DFT results

Formula & Space group & Method & Volume per atom [Å³ per atom] & experiment \\
\hline
MgRhGa$_{4}$ & #51 & r2SCAN & 16.9 & - \\
CrNiRh$_{2}$ & #47 & r2SCAN & 12.8 & - \\
TiPd$_{5}$Cu$_{2}$ & #139 & r2SCAN & 14.0 & - \\
Ti$_{2}$AuZn$_{3}$ & #69 & r2SCAN & 15.5 & - \\
V$_{4}$Fe$_{5}$Al & #123 & r2SCAN & 12.3 & - \\
C$_{20}$H$_{16}$Cl$_{2}$N$_{4}$O$_{8}$Pt & #2 & r2SCAN+rVV10 & 10.0 & - \\
La5Au2Si2 & Cmce & r2SCAN & 28.4 & - \\
CoNi$_{2}$ & #11 & r2SCAN & 10.6 & - \\
YAsSe$_{4}$ & #2 & r2SCAN+rVV10 & 27.5 & - \\
Na$_{5}$ClF$_{4}$ & #12 & r2SCAN & 14.4 & - \\
AcCuIrO$_{5}$ & #2 & r2SCAN+U & 12.6 & - \\
Y$_{6}$InSe$_{3}$S$_{2}$ & #12 & r2SCAN & 24.1 & - \\
GaRhO4 & P21/c & r2SCAN & 10.2 & - \\
LiMn$_{3}$(HSeO$_{3}$)$_{6}$(SeO$_{3}$)$_{2}$ & #148 & r2SCAN+U & 12.8 & volume 12.62 Å³/atom (293 K, diffraction) \\
K3Tm3US8 & R-3m & r2SCAN+rVV10 & 26.5 & - \\
Ce$_{2}$I$_{3}$Cl$_{2}$ & #12 & r2SCAN+U & 36.4 & - \\
Np$_{2}$NCl$_{3}$ & #12 & r2SCAN & 24.8 & - \\
CsV$_{3}$O$_{6}$(TeO$_{3}$)$_{2}$ & #173 & r2SCAN & 14.5 & - \\
Hf$_{3}$Zr$_{3}$GeSb$_{2}$ & #189 & r2SCAN & 21.4 & - \\
La$_{2}$ZnAs$_{4}$ & #119 & r2SCAN & 23.9 & - \\
InWO$_{4}$F & #12 & r2SCAN & 17.2 & - \\
C$_{18}$H$_{16}$O$_{3}$ & #2 & r2SCAN+rVV10 & 9.1 & - \\
Sc$_{2}$RhPd$_{5}$ & #55 & r2SCAN & 15.5 & - \\
MgZn$_{2}$Al & #63 & r2SCAN & 17.1 & - \\